Compound	Space group	measured	Theory	Result
Sn<sub>3</sub>Ge<sub>2</sub>Br<sub>8</sub>	P3m1	-	r2SCAN+rVV10	magnetic moment 0.0 μB per atom
Zn<sub>2</sub>Ca<sub>2</sub>P<sub>2</sub>Te	R-3m	-	r2SCAN+rVV10	volume 22 Å³ per atom
hafnium chromium iron germanide (Hf<sub>2</sub>CrFeGe<sub>2</sub>)	P2<sub>1</sub>/m	-	DFT (r2SCAN)	volume 16 Å³ per atom
barium carbide (BaC<sub>6</sub>)	R-3m	-	DFT (r2SCAN)	density 4.05 g/cm³; cohesive energy 6.96 eV/atom; states at Fermi level 0.21 per eV per atom
potassium aluminum niobium oxide (K<sub>2</sub>AlNbO<sub>5</sub>)	P-6m2	-	DFT (PBEsol)	formation energy -2.6 eV per atom
yttrium bismuth oxide (YBiO<sub>4</sub>)	P2/c	-	hybrid DFT (HSE06)	calculated band gap 2.2 eV
Cs2Na3InTe4	C222	-	DFT (PBE)	magnetic moment 0.0 μB per atom
BiCuOS	P4/nmm	-	r2SCAN+rVV10	volume 16 Å³ per atom
spinel Sc<sub>2</sub>ZnS<sub>4</sub>	-	band gap 2.07 eV (powder, diffuse reflectance)	hybrid DFT (HSE06)	calculated band gap 1.5 eV
KTaCl<sub>6</sub> (potassium hexachlorotantalate(V))	I-4	-	G0W0@r2SCAN	calculated excess of the least direct gap over the band gap by G0W0, before the exciton 0.02 eV
UOBr	P4/nmm	-	r2SCAN+rVV10	density 9.22 g/cm³; cohesive energy 6.16 eV/atom
Mg3Ni5Ga2H3	Pmmm	-	DFT (r2SCAN)	magnetic moment 0.0 μB per atom
rubidium lanthanum titanium oxide (RbLaTi<sub>2</sub>O<sub>6</sub>)	Amm2	-	DFT (PBEsol)	magnetic moment 0.0 μB per atom
CaCO<sub>3</sub> (calcium carbonate)	P-1	CaCO3 (R-3c): cohesive energy 2849.3 kJ/mol, or 5.9062 eV per atom (298 K, enthalpy of atomisation at 298.15 K); CaCO3 (hexagonal): density 2.71 g/cm³ (single crystal)	DFT (r2SCAN)	density 2.77 g/cm³; energy above competing phases 7 meV/atom; cohesive energy 6.07 eV/atom
double perovskite IrLa<sub>2</sub>LiO<sub>6</sub>	-	-	DFT (r2SCAN)	calculated least direct gap 0.41 eV
potassium copper nickel oxide (KCuNiO<sub>3</sub>)	C2/c	-	DFT (r2SCAN)	largest atomic moment 0.69 μB; magnetisation 0.00 T; lead of parallel spins over the best other order -8.4 meV per magnetic atom